DFT results

| Compound | Symmetry | Case | Functional | Remark | Result | experimental value |
|---|---|---|---|---|---|---|
| CuGa3Al2O8 | Imm2 | - | rMS-RPBEl | - | computed widest gap near the Fermi level 0.414 eV; computed gap between filled and empty levels 0.069 eV | - |
| monoclinic PbBiO2F | P21/m | neutral point defect V(O) (next to 3 Bi and 1 Pb), cell size N_atoms = 30 | hybrid DFT (HSE06) | - | computed widest gap near the Fermi level 1.752 eV; computed gap between filled and empty levels 1.752 eV | - |
| wolframite-type NiMoO4 | - | point defect Au(Mo), 1 out of 4 | hybrid DFT (HSE06) | not the ground state; doubtful | computed widest gap near the Fermi level 0.986 eV | undoped NiMoO4 (P2/c): band gap = 1.7 eV (polycrystal, 295 K, optical reflectance edge) |
| K4H4Se2Mo5O23 | C2 | F substituting for O (site 1 of 24), 1 in 46 | DD-PBE0 | doubtful | computed widest gap near the Fermi level 3.756 eV | - |
| orthorhombic Ca2MnWN4 | Pmn21 | - | r2SCAN+rVV10 | - | computed widest gap near the Fermi level 1.647 eV; computed gap between filled and empty levels 1.647 eV | - |
| monoclinic Cu2CdGeSe2Te2 | C2 | - | hybrid DFT (HSE06) | doubtful | computed widest gap near the Fermi level 0.763 eV | - |
| rhombohedral MgY2GeO6 | R-3 | - | DFT (LDA) | - | computed widest gap near the Fermi level 4.941 eV; computed gap between filled and empty levels 4.941 eV | - |
| tetragonal Li2InGaTe4 | I-4 | neutral point defect Li(In), cell size N_atoms = 40 | DFT-PBEsol | - | computed widest gap near the Fermi level 1.611 eV; computed gap between filled and empty levels 0.000 eV | - |
| NiAs-type BaO | - | - | HISS | - | computed widest gap near the Fermi level 4.445 eV; computed gap between filled and empty levels 4.445 eV | BaO (Fm-3m): band gap = 4.2 eV (single crystal) |
| rhombohedral CaZnAsH | R-3m | - | TM | - | computed widest gap near the Fermi level 0.825 eV; computed gap between filled and empty levels 0.825 eV | - |
| La2Sn2O7 | Fd-3m | - | DFT (r2SCAN) | - | computed widest gap near the Fermi level 3.521 eV; computed gap between filled and empty levels 3.521 eV | band gap = 4.5 eV (pyrochlore) |
| BaH2O7Cl2 | C2/c | Te substituting for Cl, 1 in 4 | hybrid DFT (HSE06) | - | computed widest gap near the Fermi level 4.593 eV; computed gap between filled and empty levels 1.758 eV; net spin moment of the cell 1 μB; largest spin moment on one atom 0.215 μB | - |
| Cu2HgSiS4 | Pmn21 | Te substituting for Si, 1 in 4 | HSE12s | - | computed widest gap near the Fermi level 1.620 eV; computed gap between filled and empty levels 1.620 eV | - |
| monoclinic Hf5ZrN4O6 | Cm | neutral point defect V(Hf) (site 4 of 5), cell size N_atoms = 32 | hybrid DFT (HSE06) | - | computed widest gap near the Fermi level 2.139 eV; computed gap between filled and empty levels 1.082 eV; net spin moment of the cell 4 μB; largest spin moment on one atom 1.317 μB | - |
| orthorhombic ordered Ga0.25Al0.75Sb | Pmm2 | point defect Te(Sb) (next to 3 Al and 1 Ga), 1 out of 16 | hybrid DFT (HSE06) | doubtful: the k-mesh, or the interpolation on it, may be too coarse | computed widest gap near the Fermi level 1.332 eV | - |
| tetragonal Na2PdH4 | I4/mmm | - | hybrid DFT (HSE06) | - | computed widest gap near the Fermi level 3.464 eV; computed gap between filled and empty levels 3.464 eV | - |
| orthorhombic Al4CO4 | Cmc21 | point defect Co(Al) (site 3 of 3), 1 out of 16 | B1WC | - | computed widest gap near the Fermi level 2.490 eV; computed gap between filled and empty levels 2.490 eV; net spin moment of the cell 4 μB; largest spin moment on one atom 2.883 μB | - |
| K2Li2SSe | P4mm | neutral Li vacancy, 24-atom cell | HISS | - | computed widest gap near the Fermi level 3.555 eV; computed gap between filled and empty levels 0.304 eV; net spin moment of the cell 1 μB; largest spin moment on one atom 0.301 μB | - |
| orthorhombic TeO2 | P212121 | point defect Si(Te), 1 out of 8 | hybrid DFT (HSE06) | - | computed widest gap near the Fermi level 4.217 eV; computed gap between filled and empty levels 4.217 eV | undoped TeO2 (amorphous): optical gap = 3.37 eV |
| tetragonal KNaCdSnS4 | I-4 | point defect Ga(Cd), 1 out of 4 | DFT (LDA) | - | computed widest gap near the Fermi level 1.676 eV; computed gap between filled and empty levels 0.000 eV | - |
| monoclinic ScIn3Al4N8 | C2 | neutral point defect Sc(In) (site 2 of 2), cell size N_atoms = 32 | r2SCAN+D3(BJ)-ATM | - | computed widest gap near the Fermi level 2.632 eV; computed gap between filled and empty levels 2.632 eV | - |
| monoclinic BiSAt | P21/m | - | HSE06+D3(BJ) | - | computed widest gap near the Fermi level 1.920 eV; computed gap between filled and empty levels 1.920 eV | - |
| InAl7PAs7 | Cm | - | DFT (r2SCAN) | - | computed widest gap near the Fermi level 1.719 eV; computed gap between filled and empty levels 1.719 eV | - |
| pyrite-type GeN2 | - | - | LDA+SOC | - | computed widest gap near the Fermi level 2.507 eV; computed gap between filled and empty levels 2.507 eV | - |